Simulation summary

DFT-r2SCAN gives NaCl-type ThP a net magnetization of 0.00 μ_B/atom.
DFT-r2SCAN gives Mn2RuTlTe [P4/nmm] a net magnetization of 0.00 μ_B/atom.
DFT-r2SCAN predicts that Co3 Ga1 Mn2 Ni2 [P4mm, no. 99] has a net magnetization of 1.72 μ_B/atom.
DFT-PBE gives SrFe2As2 [I4/mmm] a V/N of 18.9 Å³ per atom. In the lab, it shows a volume of 19.04 Å³/atom (diffraction).
DFT-r2SCAN gives Al1 Be1 Mn2 [Fm-3m, no. 225] a V/N of 11.4 Å³ per atom.
DFT-r2SCAN predicts that Mn1 Ni1 Zn1 [I4mm, no. 107] has a formation energy per atom of -0.21 eV per atom.
DFT-r2SCAN predicts that Ba3 Fe4 O11 Pb2 [I4/mmm, no. 139] has a V/N of 15.4 Å³ per atom.
DFT-r2SCAN gives Mn2 Ni1 Te1 [Cmme, no. 67] a density of 6.04 g cm⁻³, a cohesive energy (E_coh) of 3.63 eV per atom and a N(E_F) of 0.276 per eV per atom.
DFT-r2SCAN gives high-temperature hexagonal BaAl2O4 a net magnetization of 0.00 μ_B/atom.
PBE force theorem gives Br2 Co15 La2 [P-3, no. 147] (transition: Curie) a Curie-Weiss temperature Θ_CW from force-theorem exchange parameters of 1411 K and a width of the magnon spectrum from force-theorem calculations of 667 meV.
DFT-r2SCAN gives Co2 Fe1 Ti1 [Fm-3m, no. 225] a V/N of 12.3 Å³ per atom.
r²SCAN+rVV10 predicts that Ge1 Mn1 O1 Th1 [P4/nmm, no. 129] has a net magnetization of 0.00 μ_B/atom.